Calculated properties

Formula; Space group; System; Method; Remark; Result; lab value
rhombohedral Zr3N2; R-3c, No. 167; (0001) surface, film 7.8 angstroms in thickness; DFT-r2SCAN; doubtful: it includes the strain energy of another functional's geometry; surface energy 2.60 J/m²; -
Pt; Fm-3m; (001) surface, 11.7 Å film; DFT-PBEsol; -; work function 5.80 eV; Pt (Fm-3m): work function 5.7 eV (approximate mid-value of reported values)
ilmenite-type lithium niobate; R-3, No. 148; (11-20) surface, film 7.8 angstroms in thickness; HSE06@PBE; -; calculated band gap 5.70 eV; LiNbO3 (R3c): optical gap 3.72 eV (single crystal, undoped)
Ga2SeS; P-6m2; Zn substituting for Ga (next to 1 Ga and 3 Se), 1 in 16; HSE03; -; "calculated widest gap near the Fermi level 1.167 eV; calculated gap between filled and empty levels 0.000 eV"; -
TiRhCoAl; P4mm; (110) surface, 6.4 Å film; DFT-PBEsol; -; "mean distance to the nearest neighbour 2.470 Å; distance between the film's outermost nuclei 4.406 Å; shortest distance between two atoms 2.358 Å"; -
rutile titanium dioxide; -; (110) surface, film 9.7 angstroms in thickness; DFT (LDA); -; "mean distance to the nearest neighbour 1.869 Å; distance between the film's outermost nuclei 8.853 Å; shortest distance between two atoms 1.814 Å"; -
MoW3Ge4Si4; I4mm; -; DFT-PBEsol; -; density of states within about 0.4 eV of the Fermi level 0.186 states/eV per atom; -
rhombohedral Sr4SSe3; R-3m, No. 166; phosphorus atom occupying a sulfur lattice site, 1/4 substitution; DFT-PBE; -; "net spin moment of the cell 1 μB; largest spin moment on one atom 0.293 μB"; -
trigonal Sn2S3Se; P3m1, No. 156; neutral sulfur interstitial, supercell of 36 atoms; PBE0@PBE; -; "calculated widest gap near the Fermi level 1.713 eV; calculated gap between filled and empty levels 1.713 eV"; -
tetragonal Li4PbSe2I2; P4/mmm, No. 123; -; LAK; -; formation energy -1.17 eV per atom; -
trigonal Ga6P5As; P3m1, No. 156; -; DFT-PBEsol; -; "calculated widest gap near the Fermi level 1.243 eV; calculated gap between filled and empty levels 1.243 eV"; -
monoclinic silica (SiO2); P21, No. 4; (100) surface, film 8.7 angstroms in thickness; DFT-PBEsol; -; surface energy 1.08 J/m²; SiO2 (phase not stated): mean surface energy 0.2577 J/m² (powder, filler surface in air, sum of dispersion and polar components, gravimetric wetting measurement)
CdI2-type magnesium bromide; P-3m1, No. 164; indium atom occupying a magnesium lattice site, 11.1% In-doped, under -0.5% (0001) epitaxial strain; DFT-PBEsol; -; "calculated widest gap near the Fermi level 2.014 eV; calculated gap between filled and empty levels 0.000 eV"; undoped MgBr2 (P-3m1): band gap 8.2 eV
wurtzite aluminum arsenide; -; neutral arsenic monovacancy, As-rich limit, 36-atom supercell; DFT-PBE; -; formation energy 3.82 eV; -
CsCl-type CoFe; -; (110) surface, film 11.9 angstroms in thickness; DFT-PBEsol; -; "mean distance to the nearest neighbour 2.391 Å; distance between the film's outermost nuclei 9.955 Å; shortest distance between two atoms 2.326 Å"; -
orthorhombic NbW; Cmmm, No. 65; (010) surface, film 11.4 angstroms in thickness; BLYP; -; calculated band gap 0.00 eV; -
monoclinic Pb7S6Se; C2/m, No. 12; (100) surface, film 8.6 angstroms in thickness; HSE06@PBE; -; calculated band gap 1.17 eV; -
rhombohedral V2CSi; R-3m, No. 166; (11-20) surface, film 5.7 angstroms in thickness; DFT-PBEsol; -; surface energy 2.64 J/m²; -
rhombohedral HfTiC; R3m, No. 160; -; SevenNet-0 (machine-learned potential); -; bulk modulus 126 GPa; -
trigonal CdZnO2; P3m1, No. 156; -; HSE06+D3(BJ); -; calculated band gap 1.47 eV; -
monoclinic ScIn4AlN6; Pm, No. 6; -; DFT-PBEsol; -; energy of mixing from Sc5AlN6 and In5AlN6 in the P2/m structure 24.50 meV/atom; -
BN; -; Si substituting for B in a sheet, 11.1% Si; DFT-r2SCAN; doubtful; ionization energy 4.75 eV; -
A-type lanthanum oxide; -; (0001) surface, film 12.1 angstroms in thickness; DFT-PBE; doubtful: it includes the strain energy of another functional's geometry; surface energy 0.59 J/m²; -
Ta2AsP; -; (010)-oriented slab, thickness ≈ 8 Å, indexed as {100} in the underlying tetragonal cell, Sb substituted for the outermost As; r2SCAN+SOC; -; density of states within about 0.2 eV of the Fermi level 0.527 states/eV per atom; -
rhombohedral potassium yttrium tetrafluoride (KYF4); R-3m, No. 166; -; SevenNet-l3i5 (machine-learned potential); -; volume 16.6 Å³ per atom; KYF4 (P32): volume 16.39 Å³/atom (293 K, diffraction)
GeSi3C3Sn; P3m1; neutral C vacancy (site 1 of 3), 32-atom cell, from the pure elements; DFT-r2SCAN; -; formation energy 2.73 eV; -
rhombohedral WSSe; R3m, No. 160; -; PET-MAD-S 1.6 (machine-learned potential); doubtful: it includes the strain energy of another functional's geometry; formation energy -0.76 eV per atom; -
B20 manganese monosilicide; P213, No. 198; (001) surface, film 6.7 angstroms in thickness; PET-OMat-S (machine-learned potential); -; surface energy 2.06 J/m²; -
cubic sodium molybdate; -; tantalum atom occupying a molybdenum lattice site, 1/8 substitution; DFT-r2SCAN; -; "lattice constant a 9.086 Å; mean distance from the doped site to its 4 nearest neighbours 1.857 Å; change in volume per atom 0.640 %"; -
monoclinic FeCoSi4; C2/m, No. 12; -; DFT-PBEsol; -; "lattice constant a 12.49 Å; lattice constant b 3.759 Å; lattice constant c 6.541 Å; density 4.987 g/cm³; mean distance to the nearest neighbour 2.301 Å; β of the conventional cell 100.1 °"; -
orthorhombic TiWSi4; F222, No. 22; -; MACE-MPA-0 (machine-learned potential); -; bulk modulus 215 GPa; -
orthorhombic WMoGeSi3; Amm2, No. 38; -; SevenNet-l3i5 (machine-learned potential); -; "shear modulus (Hill average) 94.21 GPa; Young's modulus (Hill average) 246.7 GPa"; -